DFT results

With GGA-PBEsol, we obtain for Zn3STe2 (C222) (P2 order) an atomic volume of 22.4 Å³ per atom.
Calculations on Cu2CdGeS2Se2 (C2) with GGA-PBEsol yield an atomic volume of 20.9 Å³ per atom.
With rigid-ion Morse (force field), we obtain for Ba3SrMg2Si4O14 (Cm) (+3% uniaxial strain along [010]) an atomic volume of 15.6 Å³ per atom.
Calculations on Mg2Si (Fm-3m) (+2.4% uniaxial strain along [111]) with r2SCAN meta-GGA yield an atomic volume of 21.5 Å³ per atom. When unstrained Mg2Si (Fm-3m) is measured, the volume is 21.22 Å³/atom (diffraction).